O6Ti2Zr [No. 8] by PBEsol → formation energy per atom -3.2 eV atom⁻¹
CuPdScSn [No. 216] by HSE12s → B0 119 GPa
HfMoRuTa [No. 99] by r2SCAN → volume per atom 17 Å³/atom
AgHS [No. 39], +1.5% biaxial strain in the (100) plane by HSE06+D3 → longest Ag bond length in the first coordination shell 2.371 Å, out-of-plane strain normal to (100) -2.251 %
Pb2S3TeZn2 [No. 6] by HISS → computed Eg (direct) 2.678 eV, hole effective mass (harmonic mean over directions) 0.775 m0
O3S [No. 14], +2.25% biaxial strain in the (001) plane by SevenNet-l3i5+D3(BJ) (machine-learned potential) → volume per atom 14 Å³/atom [measured: unstrained O3S (P21/c): volume = 13.78 Å³/atom (diffraction)]
AlYZn2 [No. 166], on the lattice of YPd2Al by SCAN → computed electronic band gap 0.0 eV
Cd2GaLiTe4 [No. 121] by r2SCAN → volume per atom 33 Å³/atom
Ir3W [No. 221] by PBEsol → density of states within about 0.2 eV of the Fermi energy 0.691 states/eV per atom, Fermi velocity averaged over the Fermi surface 4.674 10⁵ m/s, unscreened plasma energy averaged over polarisation directions 5.890 eV, (ρλ)_avg over directions 8.187 10⁻¹⁶ Ω m²
O6Rb4SSe [No. 156] by r2SCAN → one-third of the trace of the high-frequency dielectric tensor 2.491, polarization-averaged long-wavelength refractive index 1.578, birefringence (ne − no) -0.038
CrW3 [No. 65] by r2SCAN (remark: without LO-TO splitting) → highest Γ-point phonon frequency 297 1/cm
AuBaSbSr [No. 216] by PET-MAD-S 1.6 (machine-learned potential) → formation energy per atom -1.1 eV atom⁻¹
AsRbZn [No. 129] by LDA → formation energy per atom -0.4 eV atom⁻¹
Pt6TaV [No. 65], +0.8% biaxial strain in the (001) plane by PBEsol (remark: without LO-TO splitting) → highest Γ-point phonon frequency 192 1/cm
Ba2AuAs [R-3m] by PET-OMAD-S (machine-learned potential) → B0 25 GPa
InNbF6 [Fm-3m] by PBEsol → B0 16 GPa
Cd4S4SeZn [No. 160], +2.4% biaxial strain in the (0001) plane by PBEsol → lowest ω_opt(Γ) (< 0 if imaginary) 29.75 1/cm
Br5K3Na2 [No. 12] by r2SCAN → theoretical density 2.916 g/cm^3, average nearest-neighbor distance 3.105 Å, unit-cell parameter a 14.86 Å, unit-cell parameter b 4.491 Å, lattice constant c 11.06 Å, cell angle beta (conventional cell) 119.8 deg
Ag2SnGeBr6 [R3], -4.5% uniaxial strain along [0001] by HSE06 → lowest ω_opt(Γ) (< 0 if imaginary) 25.30 1/cm
InSiTi6 [No. 187] by WC → density of states within about 0.2 eV of the Fermi energy 0.855 states/eV per atom
tetragonal SrHfO3 [I4/mcm], +0.75% biaxial strain in the (110) plane by PBEsol (remark: without LO-TO splitting) → highest Γ-point phonon frequency 804 1/cm
wurtzite BeTe [No. 186], at 4 GPa by PBEsol → lowest ω_opt(Γ) (< 0 if imaginary) 63.05 1/cm, average lattice thermal conductivity at room temperature 77.48 W m-1 K-1, lattice contribution to the thermal conductivity normal to the c axis at room temperature 79.06 W m-1 K-1, c-axis phonon thermal conductivity κph at room temperature 74.33 W m-1 K-1, lattice thermal conductivity (κxx + κyy + κzz)/3 at room temperature with one isotope per element 130.2 W m-1 K-1
CdHgSe4Zn2 [No. 156] by optB86b-vdW → volume per atom 26 Å³/atom
O4PbZr [No. 119] by PBEsol (remark: without LO-TO splitting) → highest Γ-point phonon frequency 644 1/cm